Q: What does r²SCAN give for Nb₂CP MAX phase?
A: The density of states within about 0.2 eV of the Fermi level is 0.313 states/eV per atom.

Task: estimate the PET-OMat-S+D3(BJ) (machine-learned potential) result for CuAu-type In₀.₅Ga₀.₅P (biaxial ε∥ = +3%, (001) plane).
Answer: energy relative to the unstrained cell 12.34 meV/atom and mean in-plane stress, positive in tension 2.829 GPa

Experiment gives unstrained AlN (wurtzite, P63mc) a band gap of 6.2 eV (298 K).
Task: estimate the LDA result for wurtzite aluminum nitride (biaxial ε∥ = -1.2%, (0001) plane).
Answer: calculated smallest direct gap 4.359 eV

Measurements on ScS (Fm-3m) at ambient pressure find a volume of 17.23 Å³/atom (diffraction).
Task: estimate the LDA result for rock-salt scandium monosulfide (under 7.5 GPa).
Answer: volume 16 Å³ per atom